Computed values

crystal	symmetry	theory	calculated band gap E$_g$ [eV]	measured
rhombohedral silver antimony selenide	R-3m, No. 166	r2SCAN	0.00	AgSbSe2 (Fm-3m): band gap = 0.58 eV (298 K)
orthorhombic Ag$_2$SrSiSe$_4$	I222, No. 23	HSE06	1.02	-
hexagonal GaInZn$_2$O$_5$	P6$_3$/mmc, No. 194	DD-r²SCANH with spin-orbit coupling	4.05	band gap = 3.16 eV (powder, diffuse reflectance)
K4As2Se5	P21/c	HSE06	2.06	-
orthorhombic Zn$_2$BaSi$_2$O$_7$	Cmcm, No. 63	r2SCAN	4.01	-
rhombohedral bismuth indate	R3c, No. 161	HSE06	4.21	-
orthorhombic SnCuZr	Pnma, No. 62	r²SCAN+rVV10	0.00	-
tetragonal Mo$_2$TaO$_6$	P4$_2$nm, No. 102	r²SCAN+U+rVV10	0.93	-